perovskite O₃TiY (Pnma) was studied in HSE06, where its maximum local spin moment equals 0.727 Bohr magnetons. In experiments on O3TiY (Pnma), the ordered moment is 0.77 μB (powder, for Ti, low temperature, neutron diffraction).

Within HISS, the (11-20) facet of FeIO₆Sr (P312) (7.8 Å slab) (remark: not the ground state) is found to have a maximum local spin moment of 3.061 Bohr magnetons.

The (0001) facet of D019 Co₃Pt (6.1 Å slab) was studied in HSE06, where its maximum local spin moment equals 2.271 Bohr magnetons.

Within HISS, the (100) facet of YbFe₂Ge₂ (ytterbium iron germanide) (I4/mmm) (7.7 Å slab) (remark: doubtful: the result may owe much to the strain of another method's geometry) is found to have a maximum local spin moment of 2.700 Bohr magnetons.

Cs₂Rb₂RhO₄ (cesium rubidium rhodium oxide) (Cm) was studied in LDA (remark: doubtful: the run may have ended in a false, metastable or unconverged electronic or spin state), where its maximum local spin moment equals 0.033 Bohr magnetons.

lanthanum iron oxide (R-3c) was studied in HSE06, where its maximum local spin moment equals 4.131 Bohr magnetons. In the lab, LaFeO3 (orthorhombic perovskite, Pnma) shows an ordered moment of 4.6 μB (for Fe).

The (100) facet of sodium nickel dioxide (Pmmn) (5.6 Å slab) was studied in HSE12, where its maximum local spin moment equals 1.643 Bohr magnetons.

Within r2SCAN, the (100) surface of NaCoF3 (Pnma) (11.2 Å film) (remark: not the ground state) is found to have a maximum local spin moment of 2.696 Bohr magnetons.

Within BEEF-vdW, BiF₈FeSb (Cm) is found to have a maximum local spin moment of 3.671 Bohr magnetons.

The (010) surface of BaCoTaO5 (C2/c) (9.5 Å film) was studied in HSE06, where its maximum local spin moment equals 3.196 Bohr magnetons.

Within r2SCAN, CrPO5 (Cc) is found to have a maximum local spin moment of 0.884 Bohr magnetons.

Substitutional Ga on the vanadium site in NbVO₅ (niobium vanadium oxide) (Pnma) (1 in every 4 substituted) was studied in r2SCAN+rVV10, where its maximum local spin moment equals 0.319 Bohr magnetons.

TlCdCrCl₆ (thallium cadmium chromium chloride) (P312) was studied in LDA, where its maximum local spin moment equals 3.110 Bohr magnetons.

Rb2MnF5 (P4/mmm) was studied in PBEsol+U, where its maximum local spin moment equals 3.678 Bohr magnetons. As measured, Rb2MnF5 (P4/mmm) has an ordered moment of 3.3 μB (for Mn, neutron powder diffraction).

Within HSE12s, the (001) facet of copper(II) tantalate (P-1) (5.9 Å slab) (remark: not the ground state) is found to have a maximum local spin moment of 0.841 Bohr magnetons.

Within PBEsol, a neutral vacant Ge site (site 1 of 2) in Ge₂O₈ScTa (I-4m2) (24-site supercell) (remark: doubtful: differences from other cells or methods may come from unequal k-meshes, smearings or other settings) is found to have a maximum local spin moment of 0.751 Bohr magnetons.